Calculated properties

Within GW (G0W0@r2SCAN), wolframite-type ScNbO4 in P2/c is found to have a calculated band-gap energy of 5.27 eV. In the lab, it shows an optical gap of 4.8 eV (from a fit with excitons, not a Tauc plot, at room temperature, by diffuse reflectance, on a powder).
tetragonal NiGaGe in P4/nmm, #129 was studied in r2SCAN, where its heat of formation equals -0.21 eV/atom.
hexagonal ZrMoSe2Te2 in P-6m2, #187 was studied in PBEsol+DMFT, where its largest screened d-shell local moment in the paramagnetic phase equals 0.130 Bohr magnetons, its instantaneous d-shell moment (maximum over sites) equals 1.816 Bohr magnetons and its quasiparticle mass renormalisation equals 1.030.
Within MS-B86bl, monoclinic Ti2Mg in C2/m, #12 is found to have a calculated band-gap energy of 0.00 eV.